Computed values

When Al₂GaYN₄ (No. 12) ([100] axis strained uniaxially by -1%) is calculated with DFT (LDA), the harmonic average of the effective mass of holes over crystal directions is 0.456 m_0, the energy relative to the unstrained structure is 1.335 meV per atom and the tension-positive uniaxial stress is -4.289 GPa.

We ran DFT (LDA) on Mo4Se4TeS3 (Cm) and found that its harmonic average of the effective mass of holes over crystal directions is 0.982 m_0.

We ran DFT (LDA) on CuAg₃Cl₂Br₂ (No. 166) (remark: doubtful) and found that its harmonic average of the effective mass of holes over crystal directions is 0.918 m_0.

In experiments on WS2 (single layer, P63/mmc), the hole mass is 0.4 m_e (monolayer, film, 110 K, ARPES). When 2H-WS₂ (+3% biaxial strain in (0001), no Poisson relaxation) is calculated with rVV10, the harmonic average of the effective mass of holes over crystal directions is 0.617 m_0, the energy relative to the unstrained structure is 27.45 meV per atom and the mean biaxial stress (tension positive) is 7.420 GPa.

We ran TPSS on Al₂AsSb (No. 115) and found that its harmonic average of the effective mass of holes over crystal directions is 0.203 m_0.

When NbTaLi₂Se₆ (No. 146) is calculated with RPBE, the harmonic average of the effective mass of holes over crystal directions is 0.578 m_0.

When PbSrNF (R3m) is calculated with DFT-PBEsol, the harmonic average of the effective mass of holes over crystal directions is 1.835 m_0.

When PbZrBa₂O₆ (No. 225) ((111) biaxial strain, ε = +1.5%) is calculated with DFT-PBEsol (remark: doubtful), the harmonic average of the effective mass of holes over crystal directions is 1.272 m_0.

When cubic CsO₄Cl (No. 216) ([110] axis strained uniaxially by -0.5%) is calculated with DFT-r2SCAN (remark: doubtful), the harmonic average of the effective mass of holes over crystal directions is 3.609 m_0.

We ran DFT-PBE on ScGe₂NbO₈ (No. 82) (remark: doubtful) and found that its harmonic average of the effective mass of holes over crystal directions is 2.489 m_0.

We ran DFT-PBEsol on tetragonal TiPbO₃ (+3% [001] uniaxial strain, lateral dimensions fixed) and found that its harmonic average of the effective mass of holes over crystal directions is 0.507 m_0, its energy relative to the unstrained structure is 1.270 meV per atom and its tension-positive uniaxial stress is 1.127 GPa.

When ZrTiO4 (Pmn21) (+1% biaxial strain in the (001) plane) is calculated with DFT (LDA) (remark: doubtful), the harmonic average of the effective mass of holes over crystal directions is 2.529 m_0.